First-principles data

At the r2SCAN level, Zn2MoO4 [P4_122] shows a volumetric mass density of 6.37 g/cm³, an E_hull (compound itself excluded from the hull) of 104 meV per atom and an atomization energy per atom of 4.60 eV per atom. At the r²SCAN+rVV10 level, Be3AlAsTe3 [P3m1] shows a calculated VBM–CBM gap of 2.11 eV. At the r2SCAN level, ScNi [Pm-3m] shows a volumetric mass density of 5.53 g/cm³, an E_hull (compound itself excluded from the hull) of -47 meV per atom, an atomization energy per atom of 4.79 eV per atom and an electronic DOS g(E_F) of 0.65 per eV per atom. According to r2SCAN, the (10-10) Lu3CuSiSe7 surface [P6_3] has an ionization potential (IP) of 5.62 eV. According to r2SCAN, the (001) ordered Sn0.75Ge0.25O2 surface [P2/m] has a specific surface energy of 1.44 J m-2. According to r2SCAN, MgHfS3 [C2/m] has a volume per atom of 21.4 Å3/atom. According to r²SCAN+U, MgCo2O4 (magnesium cobaltite) [P4_122] has a volumetric mass density of 5.03 g/cm³ and an E_hull (compound itself excluded from the hull) of 75 meV per atom. At the r2SCAN level, Be3Rh2I12 [P622] shows a formation energy of -0.47 eV per atom. At the HSE06 level, BeHfN2 [P3m1] shows a calculated smallest direct gap of 3.90 eV. According to r2SCAN, Ca3ZnGe3 [C2/m] has a mean formation energy of a set of vacancies of 0.41 eV. According to RPBE, the (0001) Ta6In3C4 surface [R3m] has a ΔE_CO* (RPBE) of -0.07 eV. According to r2SCAN, Pt3Au2 [R-3m] has a calculated VBM–CBM gap of 0.00 eV. According to r2SCAN, the (302) LuBi2Cu3O3Se3 surface [Pmmn] has a specific surface energy of 0.52 J m-2. According to r2SCAN, Li3PO4 (lithium orthophosphate) [I-42m] has a shear modulus of elasticity of 48 GPa and an E of 119 GPa. At the the study of adsorption in HSE06+D4 (starting from r²SCAN's structures) level, the (10-11) LiBaP surface [P6_3/mmc] (slab: large) shows a CO adsorption energy (HSE06+D4) of -1.01 eV. According to HSE06, TlRu11O44(IO3) [P1] has a calculated band gap in the presence of spin-orbit coupling of 1.23 eV. At the r2SCAN level, TiVSb4 [P2/m] shows a volumetric mass density of 6.59 g/cm³, an E_hull (compound itself excluded from the hull) of 107 meV per atom, an atomization energy per atom of 3.43 eV per atom and an electronic DOS g(E_F) of 0.43 per eV per atom. At the HSE06 level, SrB2C2 [I4/mcm] shows a volume per atom of 11.8 Å3/atom. In the lab, TiSi2 (Fddd) shows a bulk modulus of 148.9 GPa (single crystal, Hill average of Nakamura's measured elastic constants). According to r2SCAN, C54-titanium disilicide has a compression modulus of 149 GPa. At the r²SCAN+rVV10 level, the (001) TaNi5Bi2 surface [I4/mmm] (spin-paired calculation) shows a specific surface energy of 0.39 J m-2. At the r2SCAN level, the (10-11) surface of HfNb3O6 [R-3] shows an adsorption energy of the undissociated CH4 molecule with the r²SCAN meta-GGA of -0.36 eV. According to HSE06, K8Na3GaAl4F24 [Pm-3m] has a calculated band gap in the presence of spin-orbit coupling of 5.42 eV. At the r2SCAN level, the (100) Li6Sn8SbBr24 surface [C2/c] shows an ionization potential (IP) of 5.58 eV. According to r²SCAN+rVV10, ordered In0.2Ga0.8As [P2_1] has a formation energy of -0.41 eV per atom. At the HSE06 level, Ca7Pb2Ge7F48 [R3] shows a calculated band gap in the presence of spin-orbit coupling of 5.03 eV. According to r²SCAN+rVV10, Y2Se3 (diyttrium triselenide) [C2/m] has a volume per atom of 28.4 Å3/atom. According to PBEsol, Li2Co2Ga3 [I4/mmm] has a net magnetic moment μ of 0.00 μ_B/atom. According to r2SCAN, IrPd2Pb6 [I4/mcm] has a net magnetic moment μ of 0.00 μ_B/atom. At the r²SCAN+U level, the (010) surface of AuTaWO6 [C2221] (on: cation) shows a cation-site H2O adsorption energy of -0.93 eV, a cation-site NH3 adsorption energy of -1.60 eV and a ΔΔE_ads(H2O − NH3) at a metal/metalloid ion site of 0.68 eV. According to r2SCAN, La3Al2O7 [I4/mmm] has a volumetric mass density of 6.73 g/cm³, an E_hull (compound itself excluded from the hull) of 63 meV per atom, an atomization energy per atom of 6.72 eV per atom and an electronic DOS g(E_F) of 0.19 per eV per atom. At the r2SCAN level, the (10-10) surface of TiWC2 [P63/mmc] shows a work function φ of 4.19 eV. At the RPBE level, the (110) B2 IrGa surface (slab: large) shows an energy of hydrogen adsorption with the revised Perdew–Burke–Ernzerhof (RPBE) functional of -0.50 eV, an energy of sulfur adsorption with the revised Perdew–Burke–Ernzerhof (RPBE) functional of -1.12 eV and a difference in energy of adsorption (H minus S) at the GGA-RPBE level of 0.62 eV.